Computed values

Within WC, a film with its surfaces parallel to the (010) planes of Sn6Mg5Ca (film thickness ca. 14 Å, Miller indices {110} in the underlying tetragonal lattice, Li substitution at the outermost Mg positions) (remark: doubtful) is found to have a density of states N(E) averaged over approximately E_F ± 0.2 eV of 0.349 states/eV per atom.
Within HSE06 hybrid DFT, BiSrK in P63/mmc is found to have a theoretical minimum vertical band gap of 0.218 eV.
Within DFT-LDA, CuBa2LiP2 (11-20) in P-6m2 (8.6 Å thick) (remark: doubtful: it includes the strain energy of another functional's geometry) is found to have a surface energy per unit area of 0.77 J/m2.
Within HSE06 hybrid DFT, Ta incorporated on the Ag sublattice (5-fold site) in Ag6SiSO8 in I41/amd (on 1 of 12 sublattice sites) is found to have a theoretical gap between the highest occupied and lowest unoccupied levels of 0.338 eV.
Within PBEsol+D3, Cd4ZnSe2S3 in C2 is found to have a median optical transition energy E_med of 4.915 eV.
Within DFT-LDA, neutral interstitial O in Zr2O in P-3m1 (27-site supercell, μ_O at the O-rich limit) (remark: doubtful: it includes the strain energy of another functional's geometry) is found to have a defect formation energy of -6.61 eV.
Within N12-SX, PtSbAs (001) in P213 (6.2 Å thick) is found to have a theoretical energy band gap of 0.69 eV.
Mo6Nb (0001) in R-3m (19.1 Å thick) was studied in MACE-MPA-0 (machine-learned potential), where its surface energy per unit area equals 3.40 J/m2.
Within DFT-LDA, Bi2OSF2 in Pmc21 (remark: doubtful) is found to have an effective mass of electrons of 0.58 m0.
A neutral O vacancy (site 6 of 6) in VTi3O6 in Pm (supercell size: 30 atoms) was studied in GGA-PBEsol, where its mean outward relaxation of the nearest neighbours around the defect equals 0.064 angstrom and its largest atomic shift in the host crystal equals 0.137 angstrom.
Rh2CaB2 in Fddd was studied in r2SCAN meta-GGA, where its unit cell dimension a equals 5.929 angstrom, its cell length b equals 9.236 angstrom and its c equals 10.52 angstrom. When it is measured, a = 5.832, b = 9.24, c = 10.606 Å (diffraction, on the paper's own axes).
Within r²SCAN+SOC, a neutral Ga vacancy in GaPdRhTi in I-4m2 (32-atom cell, μ_i = μ_i(pure element)) is found to have a defect formation energy of 2.20 eV.
Pt4Ag in R-3m was studied in r2SCAN meta-GGA, where its unit cell dimension a equals 2.772 angstrom, its c equals 35.10 angstrom, its crystallographic density D_x equals 18.94 g/cm3, its average distance from each atom to its closest neighbor equals 2.772 angstrom and its minimum interatomic distance equals 2.772 angstrom.
GaAl5Mn2 in Pnnm was studied in MACE-MPA-0 (machine-learned potential), where its Hill-averaged shear modulus G_H equals 54.22 GPa, its Hill Young's modulus E_H equals 136.3 GPa, its highest Gamma-point phonon wavenumber of the calculated cell equals 333.4 cm-1, its excess enthalpy over a mechanical mixture of P42/mnm MnGa3 and P42/mnm MnAl3 equals 2.049 meV per atom, its Poisson's ratio (Hill) equals 0.258 and its speed of sound (longitudinal, polycrystalline) equals 6.401 km/s.
Within r2SCAN meta-GGA, a neutral Au vacancy in Ba2SrAu in P4/mmm (32-atom cell) is found to have a density of states N(E) averaged over approximately E_F ± 0.4 eV of 1.044 states/eV per atom.
Within HISS, Pb3SeTe2 (010) in C2/c (6.7 Å thick) is found to have a theoretical minimum vertical band gap of 0.570 eV.
GaInPd2Ca (100) in P4/nmm (8.7 Å thick) was studied in PET-OMat-S (machine-learned potential), where its surface energy per unit area equals 0.79 J/m2.
Within PBEsol+SOC, Ir2NiCo in P4/mmm is found to have a magnetic moment of 0.43 μB/atom.
Within HSE06 hybrid DFT, Ir2Sb2TeS in P21 is found to have a crystallographic density D_x of 10.77 g/cm3, an average distance from each atom to its closest neighbor of 2.550 angstrom, a unit cell dimension a of 6.232 angstrom, a cell length b of 6.241 angstrom, a c of 6.243 angstrom and a conventional unit cell angle β of 91.38 deg.
NaLi5Te2F2 in I4/mmm was studied in PET-MAD-S 1.6 (machine-learned potential), where its Hill-averaged shear modulus G_H equals 31.64 GPa, its Hill Young's modulus E_H equals 75.23 GPa, its highest Gamma-point phonon wavenumber of the calculated cell equals 428.9 cm-1, its excess enthalpy over a mechanical mixture of Pm-3m Na3TeF and Pm-3m Li3TeF equals 20.50 meV per atom, its Poisson's ratio (Hill) equals 0.189 and its speed of sound (longitudinal, polycrystalline) equals 4.728 km/s.
Within r²SCAN+rVV10, Ir substituting for Ta in Ta2AlC MAX phase in P63/mmc (1 in 16) is found to have a substitution energy of 2.19 eV.
Within MACE-MPA-0 (machine-learned potential), S substituting for N in Co3N in P6322 (1 in 6) is found to have a substitution energy of 0.42 eV.
Within r²SCAN+SOC, Mo substituting for Ti in Ti2NbSn in P4/mmm (1 in 16) is found to have a density of states N(E) averaged over approximately E_F ± 0.4 eV of 0.766 states/eV per atom.
A two-dimensional structure of ReMo4S8Se2 in Cm (layer count 2) was studied in optB86b-vdW (remark: doubtful: the average over energy may be far from the value at the Fermi level itself, and can even change the other way), where its density of states N(E) averaged over approximately E_F ± 0.2 eV equals 0.527 states/eV per atom.
Within DFT-LDA, Ga2ZnTi5 (100) in I4/mmm (6.0 Å thick) is found to have a density of states N(E) averaged over approximately E_F ± 0.2 eV of 1.614 states/eV per atom.
Neutral O at an interstitial site in Pd4V3 in P6/mmm (supercell size: 28 atoms) was studied in r2SCAN meta-GGA, where its density of states N(E) averaged over approximately E_F ± 0.4 eV equals 0.773 states/eV per atom.
B incorporated on the Si sublattice in Ca2GeSiN4 in I-4 (on 1 of 4 sublattice sites) was studied in GGA-PBEsol, where its substitution energy equals 3.39 eV.
Within r2SCAN meta-GGA, ZrCu2Rb2S4 (010) in C2/m (3.8 Å thick) is found to have a surface energy per unit area of 0.27 J/m2.
Within SevenNet-0 (machine-learned potential), RhTa (100) in Pmma (13.6 Å thick) is found to have a surface energy per unit area of 1.71 J/m2.
Ir5Ta (010) in Cmmm (5.8 Å thick) was studied in r²SCAN+rVV10, where its density of states N(E) averaged over approximately E_F ± 0.2 eV equals 0.877 states/eV per atom.
Within PET-MAD-S 1.6 (machine-learned potential), RbCsS2 in Imm2 is found to have a heat of formation of -1.13 eV atom⁻¹.
Within HSE06 hybrid DFT, Zn incorporated on the In sublattice in Ge2BiInTe5 in P3m1 (on 1 of 4 sublattice sites) is found to have a density of states N(E) averaged over approximately E_F ± 0.4 eV of 0.141 states/eV per atom.